Computed values

Calculations on germanium(IV) bromide (GeBr4) in P-43m ((001) biaxial strain, ε = +4.5%) with r2SCAN+D3(BJ) yield a volume of 39 Å³ per atom. In experiments on unstrained GeBr4 (P21/c), the volume is 34.68 Å³/atom (93 K, diffraction).